Computed values

HSE06@PBE gives a sheet of Ga2SeS (R3m) (3 layers) a calculated minimum direct band gap of 2.298 eV.
HSE12+SOC gives the Na₂ThF₆(112̄0) surface (P3̄1m) (5.6 Å thick film) a calculated minimum direct band gap of 8.424 eV.
HSE gives Pb4S3Se (Pmmn) a calculated minimum direct band gap of 0.855 eV.
HSE12 gives germanium monophosphide (R3m) (remark: doubtful) a calculated minimum direct band gap of 1.986 eV. As measured, GeP (C2/m) has a band gap of 0.9 eV.